Computed values

At the PBE level, monoclinic HfO2 [#14] shows a calculated density of 9.984 g cm⁻³, a nearest-neighbor distance averaged over all atoms of 2.080 Å, a lattice parameter a of 5.141 Å, a b-axis length of 5.190 Å, a lattice parameter c of 5.325 Å and a lattice angle β of the conventional cell of 99.69 deg. As measured, it has a density of 10.108 g/cm³ (monoclinic, baddeleyite type, 298 K, X-ray density) and a = 5.117, b = 5.175, c = 5.291 Å (on the paper's own axes).
At the PET-OMat-S (machine-learned potential) level, trigonal Cd3SSeTe [#156] shows an incompressibility of 42 GPa.
At the r2SCAN level, cubic PbTiO3 [Pm-3m] shows a lattice parameter a of 3.935 Å, a calculated density of 8.259 g cm⁻³ and a nearest-neighbor distance averaged over all atoms of 2.131 Å. Experiment gives it a = 3.97 Å (cubic). Experiment gives PbTiO3 (P4mm) a density of 7.9 g/cm³ (single crystal).
According to PBE, tetragonal NbP [#109] (-2.4% biaxial strain parallel to (100)) has a strain energy per atom of 17.56 meV/atom and a ⟨σ∥⟩ (tension positive) of -7.525 GPa.
According to HSEsol, monoclinic Mo3CrN4 [#12] (under 10 GPa pressure) has a net spin moment of 0.00 Bohr magnetons per atom.
At the PET-OMat-S (machine-learned potential) level, orthorhombic Zn5Al3 [#22] shows an atomic volume of 15.7 Å^3/atom.
According to PBE, PbCaSn2O6 [P4/mmm] has a formation enthalpy of -1.69 eV atom⁻¹.
At the Stillinger-Weber (force field) level, Cd3HgSTe3 [Pm] (-0.5% biaxial strain in the (100) plane) shows an atomic volume of 31.3 Å^3/atom.